optB86b-vdW gives PtAgCu2 (space group P2/m, no. 10) a formation energy of 0.0 eV/atom.

HSE06+D3(BJ) gives In2Sb2Se3Te3 (space group P2/m) (remark: doubtful: it includes the strain energy of another functional's geometry) a formation energy of -0.3 eV/atom.

rVV10 gives carbon tetraiodide (space group I-42m, no. 121) a calculated band gap of 0.6 eV.

HISS predicts that CuAu3Ag2In4Sn2 (space group Fmm2, no. 42) has a calculated band gap of 0.0 eV.

PBEsol predicts that Zr3CrAl3Si2 (space group P-62m) has a formation energy of -0.5 eV/atom.

r2SCAN gives VCoSi (space group Pnma, no. 62) a density of states within about 0.4 eV of the Fermi level of 0.622 states/eV per atom.

MS2 predicts that strontium thioaluminate (space group I422, no. 97) has a hole mass (harmonic mean over directions) of 1.432 m_e.

PBEsol predicts that vanadium monotelluride (space group Cmcm, no. 63) (-2% biaxial strain in the (001) plane) has a magnetic moment of 0.0 μB/atom.

HSE06 predicts that CsLaCdTe3 (space group Cmcm, no. 63) (+0.75% uniaxial strain along [100]) has a volume of 41 Å³/atom. Measurements on unstrained CsLaCdTe3 (Cmcm) find a volume of 39.28 Å³/atom (293 K, diffraction).

HSEsol gives Zn3CdSn2O6 (space group P4mm, no. 99) a calculated band gap of 0.9 eV.

PET-OMat-S (machine-learned potential) gives SrNiGe3 (space group I4mm, no. 107) an elastic constant C44 of 40.11 GPa, a Poisson's ratio (Hill average) of 0.292, a longitudinal speed of sound in a polycrystal of 4.385 km/s, a transverse speed of sound in a polycrystal of 2.378 km/s and an elastic Debye temperature of 293.6 K.

CAM-B3LYP gives Zn2Cd4Se3Te3 (space group Cm) a calculated smallest direct gap of 3.719 eV.

r2SCAN-L gives platinum silicide (space group Pmmn, no. 59) a density of states within about 0.4 eV of the Fermi level of 0.265 states/eV per atom.

r2SCAN predicts that Zn3STe2 (space group Imm2, no. 44) has a formation energy of -0.7 eV/atom.

r2SCAN predicts that ZrVNi2Ge4 (space group P4mm) (on the lattice of ZrTiNi2Ge4) has a mean distance to the nearest neighbour of 2.533 Å and a mean distance from the V site to its 12 nearest neighbours of 2.772 Å.

PBEsol gives Pb2HfSnO6 (space group P4/mmm, no. 123) (remark: doubtful) a hole mass (harmonic mean over directions) of 1.622 m_e.

BEEF-vdW gives Zr4CrN5 (space group R-3m) a magnetic moment of 0.2 μB/atom.

LDA predicts that CrNi2AuN (space group P4/mmm, no. 123) (remark: not the ground state) has a density of states within about 0.2 eV of the Fermi level of 0.736 states/eV per atom, a spin polarisation near the Fermi level of 3.19 % and a largest spin moment on one atom of 1.717 μB.

PBEsol predicts that ordered ZrSi1.25Ge0.75 (space group Cm, no. 8) has a volume of 17 Å³/atom.

PET-OMat-S+D3(BJ) (machine-learned potential) gives Ag3PSe4 (space group Pmn2_1, no. 31) (-1.5% biaxial strain in the (001) plane) an energy relative to the unstrained cell of 2.433 meV/atom and a mean in-plane stress, positive in tension of -1.088 GPa.

r2SCAN gives Zr4C2SO (space group R-3m) a density of 6.428 g/cm³, a mean distance to the nearest neighbour of 2.361 Å, a lattice constant a of 3.366 Å, a lattice constant c of 34.51 Å and a mean distance from the S site to its 6 nearest neighbours of 2.694 Å.

HLE17 gives MgCoAl4O8 (space group F-43m, no. 216) (remark: doubtful) an electron effective mass of 3.80 m_e.

rVV10 gives C17H13F3O5S (space group P-1) (at 2 GPa) a change in volume of -9.977 %.

MACE-MPA-0 (machine-learned potential) gives Ba2Au5Sb2P (space group P-4m2, no. 115) a volume of 27 Å³/atom.